r²SCAN run on SnGeRhVTe₆, nanosheet finished: magnetic moment = 0.20 μ_B/atom
PBE run on Mn₃Sn(0001) [P6₃/mmc], 6.5 Å thick film finished: magnetic moment = 2.49 μ_B/atom
PBE run on Ta₄Co₈Al₃Ag [I4/mmm] finished: magnetic moment = 0.32 μ_B/atom
PBEsol run on pseudobrookite-type Ti₃O₅(001), 14.9 Å thick film finished: magnetic moment = 0.00 μ_B/atom
r²SCAN run on HfMnGe [P6̄2m] finished: magnetic moment = 0.89 μ_B/atom
PBE run on Cr₃Si(110) [Fm3̄m], 6.0 Å thick film (remark: doubtful) finished: magnetic moment = 0.49 μ_B/atom
vdW-DF-cx run on rutile VO₂ [P4₂/mnm] finished: magnetic moment = 0.33 μ_B/atom
vdW-DF-cx run on B2 NiMn [Pm-3m], (110) surface, 4.1 Å film finished: magnetic moment = 2.23 μ_B/atom
PBE run on MnNiTe₂(101̄0) [P3̄m1], 7.0 Å thick film finished: magnetic moment = 0.87 μ_B/atom
PBE run on VSe(101̄0) [P6₃/mmc], 12.7 Å thick film finished: magnetic moment = 1.02 μ_B/atom
HSE06 run on Suzuki-type Na₆MnCl₈ finished: magnetic moment = 0.33 μ_B/atom
PBE run on CoNiCu(112̄0) [P3m1], 5.0 Å thick film finished: magnetic moment = 0.82 μ_B/atom
r²SCAN run on hexagonal Gd₂O₃(0001) [P3̄m1], 17.5 Å thick film finished: magnetic moment = 2.80 μ_B/atom
PBEsol run on Co₃Ir(0001) [P6₃/mmc], 8.2 Å thick film finished: magnetic moment = 1.42 μ_B/atom
rVV10 run on rhombohedral CrCl₃ [R3̄] finished: magnetic moment = 0.75 μ_B/atom; vs experiment: saturation moment per atom = 0.75 μB (rhombohedral low-temperature phase, in a saturating field, 2 K, magnetization)
PBEsol run on RuCoAl [Cmcm], (001) surface, 8.5 Å film finished: magnetic moment = 0.70 μ_B/atom
PBE+D3(BJ) run on Ge₂WCrTe₆ [R3], nanosheet, 2-layer (remark: doubtful) finished: magnetic moment = 0.50 μ_B/atom
PBEsol run on VSi₂, slab model of the (0001) surface, ~8 Å thick finished: magnetic moment = 0.21 μ_B/atom
PBEsol run on D019 Fe3Ga [P63/mmc], (0001) surface, 6.2 Å film finished: magnetic moment = 1.71 μ_B/atom
PBE run on MnCoAlIn [Imma] finished: magnetic moment = 0.63 μ_B/atom
PBE run on MnCoSeTe [P3m1] finished: magnetic moment = 1.33 μ_B/atom
r²SCAN run on MnFe₃(010) [Cmmm], 4.0 Å thick film finished: magnetic moment = 2.74 μ_B/atom
PBE run on EuCo₂Si₂(101) [I4/mmm], 3.6 Å thick film finished: magnetic moment = 1.34 μ_B/atom
PBEsol run on L12 FeNi3 [Pm-3m], (111) surface, 4.0 Å film finished: magnetic moment = 1.16 μ_B/atom
PBEsol run on NiCu2, (010) film, about 11 Å thick, with Fe for the outermost Cu (remark: doubtful) finished: magnetic moment = 0.77 μ_B/atom
r²SCAN run on CaCo₂As₂(101) [I4/mmm], 11.0 Å thick film finished: magnetic moment = 0.27 μ_B/atom
PBEsol run on bcc Fe finished: magnetic moment = 2.16 μ_B/atom; vs experiment: saturation moment per atom = 2.22 μB (from saturation magnetisation)
LDA run on BaCoO₂ [P3₁21] finished: magnetic moment = 0.75 μ_B/atom
PBEsol run on RhCo, (001) film, about 8 Å thick ({10-11} on the underlying hexagonal axes) finished: magnetic moment = 1.24 μ_B/atom
PBEsol run on Pd₂Ni₃(001) [Immm], 19.9 Å thick film finished: magnetic moment = 0.56 μ_B/atom
HSE06 run on K2MgCrF6 [I4/mmm] finished: magnetic moment = 0.40 μ_B/atom
LDA (VWN) run on L10 NiPd finished: magnetic moment = 0.51 μ_B/atom